Sn4C3O (R-3m) by GGA-PBEsol → average volume per atom 13.9 Å³/atom
Be4KAs2P (C2/m) by GGA-PBEsol (remark: doubtful: it relaxed to a cell whose proportions differ from the given one's by over 8%) → average volume per atom 16.3 Å³/atom
Ti3Si (Fm-3m) by HSE → average volume per atom 15.4 Å³/atom
Y4P3Bi (Pm-3m) by DFT-LDA → average volume per atom 23.5 Å³/atom
PbHfZn2O6 (R3) by SevenNet-0 (machine-learned potential) → average volume per atom 12.4 Å³/atom
UBi2O6 (P-3m1), +1.5% biaxial strain in the (0001) plane by PET-MAD-S 1.6+D3(BJ) (machine-learned potential) → average volume per atom 14.0 Å³/atom
Bi2Fe2Cs (I4/mmm) by r²SCAN → average volume per atom 26.9 Å³/atom
Pt4MgCa (F-43m) by GGA-PBEsol → average volume per atom 17.6 Å³/atom
Pb4Po3Te (Pm-3m) by MS2 → average volume per atom 34.7 Å³/atom
S (sulfur) (P2_1/c), biaxially strained by +2% in the (010) plane by rev-vdW-DF2 → average volume per atom 24.4 Å³/atom; vs experiment: unstrained S (P21/c): volume 24.30 Å³/atom (diffraction)
U2KS6 (Immm) by MACE-MPA-0 (machine-learned potential) → average volume per atom 23.6 Å³/atom
Ru3SrBa2O9 (R-3m) by r²SCAN → average volume per atom 13.4 Å³/atom
Mg3Be3SeTe5 (P3m1) by HSE → average volume per atom 26.6 Å³/atom
CoPtRu2Si5 (P3m1) by r²SCAN → average volume per atom 14.6 Å³/atom
ZrV2CrC4 (R3m) by GGA-PBEsol → average volume per atom 9.5 Å³/atom
SnMgSi2O7 (C2) by SevenNet-0 (machine-learned potential) → average volume per atom 11.6 Å³/atom